Simulation summary

1. Mn₂CrFe₃O₈ (R-3m): PBE+U net spin moment 0.57 Bohr magnetons per atom; vs experimental value: MnFe1.5Cr0.5O4 (alloy, spinel, Fd-3m): saturation moment per atom = 0.247 μB
2. elpasolite K₂NaAlF₆, under biaxial strain of +2% in the (111) plane: GGA-PBE conduction-band effective mass 0.54 m0
3. Hg₂AsBr (R3m), same cell size and shape as Hg₂AsI: PBE+D3(BJ) mean nearest-neighbour distance 2.682 Å, average Br-site bond length (4 nearest neighbors) 3.101 Å
4. cubic CaZrO₃ (Pm-3m): LDA (VWN) (remark: doubtful) direction-averaged hole mass mh (harmonic mean) 1.271 m0
5. Sc₃BSn (Pm-3m), same cell size and shape as Sc₃BPb: PET-MAD-S 1.6 (machine-learned potential) (remark: without LO-TO splitting) highest phonon wavenumber at q = 0 (without LO–TO splitting) 487 cm^-1
6. CsNbF₆ (R-3), under uniaxial strain of -1% in the [0001] direction: GGA-PBEsol atomic volume 18.6 Å3/atom; vs experimental value: unstrained CsNbF6 (R-3): volume = 18.22 Å³/atom (diffraction)
7. NbReS₂Se₂ (P3m1): rev-vdW-DF2 net spin moment 0.00 Bohr magnetons per atom
8. Mg₃B₂MnO₈ (Pmc2₁): r²SCAN net spin moment 0.21 Bohr magnetons per atom
9. alpha-GaPO₄: PET-OMat-S (machine-learned potential) atomic volume 13.6 Å3/atom; vs experimental value: volume = 12.74 Å³/atom (293 K, diffraction)
10. CaBe₂As₂ (P-3m1), under uniaxial strain of -1% in the [0001] direction: r²SCAN unit-cell edge length a 3.886 Å, c lattice constant 6.731 Å, mass density 3.923 g/cm³, mean nearest-neighbour distance 2.438 Å, shortest center-to-vertex distance in the Ca coordination polyhedron 2.930 Å, largest Ca–ligand distance in the first coordination shell 2.930 Å; vs experimental value: unstrained CaBe2As2 (P-3m1): a = 3.876 Å (Guinier powder X-ray diffraction)
11. LaNbO4 (Cmmm): GGA-PBEsol direction-averaged hole mass mh (harmonic mean) 1.311 m0
12. GaAl2PAs2 (Cm): PET-OMat-S (machine-learned potential) Debye temperature from elastic constants 391.1 K
13. YTaCu2Si4 (P4mm), +0.8% biaxial strain in the (110) plane: GGA-PBEsol density of states within about 0.2 eV of the Fermi energy 0.276 states/eV per atom, energy relative to the unstrained structure 1.607 meV/atom, mean in-plane stress (negative in compression) 2.139 GPa
14. InGaAl₃P₅ (Imm2), under biaxial strain of +2.4% in the (010) plane: GGA-PBEsol atomic volume 22.0 Å3/atom
15. Sr₂VIrO₆ (C2/m): PBE+U ΔEf -2.46 eV atom⁻¹
16. YHf₂Zr (P-6m2), pressure: 1.5 GPa: PET-MAD-S 1.6 (machine-learned potential) atomic volume 24.1 Å3/atom
17. Cs₂Li₂SiO₄ (P-1): GGA-PBE atomic volume 16.6 Å3/atom
18. 4H-SiC (P6₃mc), under uniaxial strain of -2% in the [11-20] direction: MACE-MPA-0 (machine-learned potential) energy relative to the unstrained structure 5.495 meV/atom, longitudinal stress in uniaxial tension (+) or compression (−) -8.353 GPa
19. Cr₂Nb₂C₃Si (P3m1), under biaxial strain of -1% in the (0001) plane: PET-OMat-S (machine-learned potential) atomic volume 11.2 Å3/atom
20. Ga2AlSb3 (Cm), Imm2 order: SCAN (remark: doubtful: it includes the strain energy of another functional's geometry) ΔE relative to the Cc configuration 0.040 meV/atom
21. KSnI₂Br (Amm2): HSEsol calculated band gap 0.93 eV
22. TiSiC₂ (R3m), under uniaxial strain of +1.6% in the [0001] direction: GGA-PBE (remark: doubtful) direction-averaged hole mass mh (harmonic mean) 1.461 m0
23. Sb (P4/mmm): TPSS atomic volume 29.6 Å3/atom; vs experimental value: Sb (R-3m): volume = 29.99 Å³/atom (78 K, diffraction)
24. TiNiCo₂Si₂ (P2₁/c): LDA density of states within about 0.4 eV of the Fermi energy 0.755 states/eV per atom